Calculated properties

When a (112̄0)-cut slab of Sr₂NF (slab thickness ca. 8 Å, Miller indices {110} in the underlying cubic lattice, H substitution at the outermost F positions) is calculated with PBEsol, the ionization energy is 2.43 eV. We ran WC on a substitutional Pb impurity at the In site in trigonal YScInN₃ [P3m1] (sublattice concentration 1/4) (remark: doubtful: the moment doesn't fit the electron count, so bands are partly filled on this k-mesh) and found that its calculated widest gap near the Fermi level is 0.494 eV and its calculated gap between filled and empty levels is 0.000 eV. When the hexagonal Fe₃Ge(0001) surface [P6₃/mmc] (4.0 Å thin film) is calculated with LDA, the mean distance to the nearest neighbour is 2.386 Å, the distance between the film's outermost nuclei is 2.523 Å and the shortest distance between two atoms is 2.349 Å. We ran PET-OMat-S (machine-learned potential) on a neutral Ga interstitial in YGa2 [P6/mmm] (24-atom cell, Y-rich) and found that its defect formation energy is 1.98 eV. When a neutral interstitial O atom in triclinic HfTiSi₄ [P1̄] (36-atom supercell, referenced to the pure elements) is calculated with PBEsol, the defect formation energy is -1.05 eV. When a neutral interstitial H atom in rutile (TiO₂) (oxygen-rich, 24 atoms/cell) is calculated with MACE-MPA-0+D3(BJ) (machine-learned potential), the defect formation energy is -0.32 eV. We ran PBE+D3(BJ) on monoclinic In₂AlPAs₂ [Cm] and found that its mean electron mass is 0.04 m_e. We ran PBEsol on ScInAl2O6 [R3] and found that its bulk modulus is 204 GPa. We ran LDA on the α-PbO2-type SnO₂(001) surface (10.5 Å thin film) and found that its ionization energy is 7.68 eV. Experiment gives SnO2 (rutile, P42/mnm) an ionisation energy of 8.5 eV. When the monoclinic ZrTiO₄(001) surface [P2/c] (5.1 Å thin film) is calculated with rigid-ion Morse (force field), the surface energy is 1.44 J/m2. We ran PBE+D3(BJ) on a sheet of VSnS2Se2 [C2/m] (1 layer) and found that its mean distance to the nearest neighbour is 2.469 Å, its height between the outermost atoms is 3.296 Å, its lattice constant a is 3.414 Å and its lattice constant b is 6.438 Å. When a neutral Se vacancy in cubic Cd₄TeSe₃ [P4̄3m] (32-atom supercell, referenced to the pure elements) is calculated with vdW-DF2 (remark: doubtful: it includes the strain energy of another functional's geometry), the defect formation energy is 1.88 eV. When a substitutional Zn impurity at the Al site in monoclinic GaAlB₄N₆ [Cm] (sublattice concentration 1/6) is calculated with r²SCAN+rVV10 (remark: doubtful: it includes the strain energy of another functional's geometry), the substitution energy is 4.39 eV. We ran PBE+D3(BJ) on a 2D slab of Al₃GaSe₂S₂ (remark: doubtful) and found that its ionization energy is 5.72 eV. We ran SevenNet-l3i5 (machine-learned potential) on orthorhombic CoMnCTe [Pmn2₁] and found that its lowest optical phonon at the zone centre (negative if imaginary) is 81.43 cm⁻¹. We ran SCAN on the trigonal HfZr₂S₆(101̄0) surface [P3̄m1] (8.1 Å thin film) (remark: doubtful: it includes the strain energy of another functional's geometry) and found that its surface energy is 0.13 J/m2.